Computed values

[RPBE] KCN [Pmmn]: mean atomic volume = 26 Å^3/atom
[r2SCAN+rVV10] chromous chloride [Pnnm]: mean atomic volume = 22 Å^3/atom; vs observed: volume = 22.88 Å³/atom (diffraction)
[BEEF-vdW] AlB2-type manganese diboride: mean atomic volume = 8 Å^3/atom; vs observed: volume = 7.92 Å³/atom (diffraction)
[revPBE] Yb [Fm-3m]: mean atomic volume = 38 Å^3/atom; vs observed: Yb (P63/mmc): volume = 41.63 Å³/atom (diffraction)
[vdW-DF-cx] Cs2Ba3(P2O7)2 [P212121]: mean atomic volume = 17 Å^3/atom; vs observed: volume = 17.60 Å³/atom (296 K, diffraction)
[optB86b-vdW] EuIr2Si2 [I4/mmm]: mean atomic volume = 17 Å^3/atom; vs observed: volume = 16.78 Å³/atom (diffraction)
[vdW-DF2] zirconium triselenide [P2_1/m]: mean atomic volume = 27 Å^3/atom; vs observed: volume = 23.89 Å³/atom (diffraction)
[DFT-HSE06] InPS4 [I-4]: mean atomic volume = 25 Å^3/atom; vs observed: volume = 23.87 Å³/atom (diffraction)
[MS2] 2H-MoSe2 [P63/mmc]: mean atomic volume = 22 Å^3/atom
[DFT-HSE06] Sr2Co2O5 [Ima2]: mean atomic volume = 13 Å^3/atom; vs observed: volume = 13.36 Å³/atom (diffraction)
[LAK] trigonal magnesium antimonide: mean atomic volume = 27 Å^3/atom; vs observed: volume = 26.18 Å³/atom (diffraction)
[rev-vdW-DF2] CuSO4 [Pnma]: mean atomic volume = 12 Å^3/atom; vs observed: volume = 11.36 Å³/atom (diffraction)